orthorhombic AlBaGaSe4 (space group #40) by PBEsol → volume 28.2 Å³ per atom
rhombohedral AuPd2V (space group #160) by r2SCAN → volume 15.2 Å³ per atom
hexagonal MoN2V (space group #187) by r2SCAN → volume 9.3 Å³ per atom
monoclinic Ba2S5SnSr2 (space group #8) by LDA → volume 27.5 Å³ per atom
monoclinic In2S3Sb2Te3 (space group #6) by rev-vdW-DF2 → volume 27.6 Å³ per atom
hexagonal AlMg2Pd (space group #194) by PBEsol → volume 17.8 Å³ per atom
orthorhombic BaCINO (space group #62) by PBEsol → volume 22.9 Å³ per atom; vs lab value: volume = 23.53 Å³/atom (298 K, diffraction)
inverse Heusler AlFeMn2 by MACE-MPA-0 (machine-learned potential) → volume 11.9 Å³ per atom
orthorhombic Ba3Cl2Si (space group #71) by PET-OMAD-S+D3(BJ) (machine-learned potential) → volume 32.5 Å³ per atom
chalcopyrite GaLiTe2 by PBEsol → volume 29.4 Å³ per atom
monoclinic RhSnTe (space group #14) by r2SCAN → volume 22.6 Å³ per atom
tetragonal CoGa6Ni2Ru3 (space group #107) by PBEsol → volume 12.6 Å³ per atom
orthorhombic B4N3P (space group #44) by LDA → volume 10.4 Å³ per atom
AlNbO4 (space group P21212) by r2SCAN → volume 10.2 Å³ per atom
YSc2InC (space group P4/mmm) by vdW-DF2 → volume 21.4 Å³ per atom
full-Heusler AuBa2Sb by PBEsol → volume 33.3 Å³ per atom
monoclinic Hf2S3Se (space group #6) by r2SCAN+D3(BJ) → volume 23.1 Å³ per atom
monoclinic Br4HgPbTl2 (space group #12) by PBEsol → volume 32.3 Å³ per atom
monoclinic Co3Cu3Ni2 (space group #10) by SevenNet-l3i5 (machine-learned potential) → volume 11.1 Å³ per atom
tetragonal As2BaPt2 (space group #139) by MACE-MPA-0 (machine-learned potential) → volume 21.5 Å³ per atom
Nb2CuZn3 (space group P63/mmc) by PBEsol → volume 14.2 Å³ per atom
triclinic P3Ru (space group #2) by r2SCAN+D3(BJ) → volume 15.1 Å³ per atom
orthorhombic KSe3Tl (space group #36) by HSE06 → volume 31.2 Å³ per atom
monoclinic Fe2Ta2TiV (space group #12) by r2SCAN → volume 14.1 Å³ per atom